First-principles data

Calculations on B5PAsSb3 (R3m) (+1.5% biaxial strain in the (10-10) plane, other dimensions held) with MS-B86bl yield a calculated bandgap of 0.58 eV.

Experiment gives CdZn3Se4 (alloy, F-43m) a band gap of 2.46 eV (film, 15 K, photoluminescence). With DD-r2SCANH, we obtain for CdZn$_3$Se$_4$ (P$\bar{4}$m2) (under biaxial strain of -1.5% in the (110) plane) a calculated bandgap of 2.37 eV.